Computed values

r²SCAN gives Ca2RuNi2 [Immm] a volume of 18.5 Å³/atom.
rVV10 predicts that ordered ReSSe0.5Te0.5 [P3m1] has a volume of 20.2 Å³/atom.
LDA predicts that NaLaSeS [C2/m] has a volume of 25.2 Å³/atom.
GGA-PBEsol predicts that Ge3As4 [I-43d] has a volume of 22.3 Å³/atom.
mBEEF predicts that TaW2B6 [R-3m] has a volume of 8.8 Å³/atom.
HSE gives 1T-NiTe2 [P-3m1] a volume of 22.7 Å³/atom. Experiment gives NiTe2 (P-3m1) a volume of 22.94 Å³/atom (diffraction).
r²SCAN gives BeCd3Te2Se2 [Cmm2] a volume of 28.5 Å³/atom.
MACE-MPA-0 (machine-learned potential) gives InGa2BP4 [R3m] a volume of 19.8 Å³/atom.
PET-OMat-S (machine-learned potential) predicts that Mo3Pt [P2/m] has a volume of 15.7 Å³/atom. In the lab, Mo3Pt (Pm-3n) shows a volume of 15.50 Å³/atom (diffraction).
LAK gives BaPtGe3 [I4mm] a volume of 22.6 Å³/atom. In the lab, BaPtGe3 (I4mm) shows a volume of 21.31 Å³/atom (293 K, diffraction).
MS-PBEl predicts that Ti2SiN [R-3m] has a volume of 12.6 Å³/atom.
SevenNet-0 (machine-learned potential) predicts that MoAs [P-6m2] (under uniaxial strain of -3% in the [0001] direction) has a volume of 16.4 Å³/atom.
HSE predicts that AgMgSbO4 [I-4] has a volume of 17.3 Å³/atom.
MS-B86bl gives gamma′-TiCo3 (+2.4% isotropic strain within the (110) plane) (remark: doubtful) a volume of 11.9 Å³/atom. In experiments on unstrained TiCo3 (Pm-3m), the volume is 11.38 Å³/atom (diffraction).
r²SCAN predicts that monoclinic Ag2CO3 (+0.75% isotropic strain within the (010) plane) has a volume of 12.6 Å³/atom. In the lab, unstrained Ag2CO3 (P21/m) shows a volume of 12.57 Å³/atom (diffraction).
r²SCAN+D3(BJ)-ATM predicts that In3Al2Sb2As3 [R3m] (-1% uniaxial strain along [1-100]) has a volume of 28.3 Å³/atom.
PET-MAD-S 1.6 (machine-learned potential) gives ordered Ba0.75Sr0.25Cl2 [Pm-3m] a volume of 31.8 Å³/atom.
GGA-PBEsol gives CsKSe [P4/nmm] a volume of 38.5 Å³/atom.
PBE0 predicts that ordered In0.75Ga0.25P0.75Sb0.25 [R3m] (under uniaxial strain of -1.5% in the [1-100] direction) has a volume of 26.2 Å³/atom.
PET-MAD-S 1.6 (machine-learned potential) gives Sr3P2 [P-3m1] (remark: doubtful: it relaxed to a cell whose proportions differ from the given one's by over 8%) a volume of 31.2 Å³/atom.
LDA gives L12 Mn3Ge [Pm-3m] a volume of 11.2 Å³/atom.
GGA-PBEsol predicts that PbSc2GeO6 [R3] has a volume of 12.2 Å³/atom.
r²SCAN predicts that CdAlSiN3 [P2_1] (+1.5% isotropic strain within the (100) plane) has a volume of 11.6 Å³/atom.
HSE predicts that ZnAl2Se4 [P-42m] has a volume of 24.0 Å³/atom. Experiment gives ZnAl2Se4 (I-4) a volume of 23.58 Å³/atom (diffraction).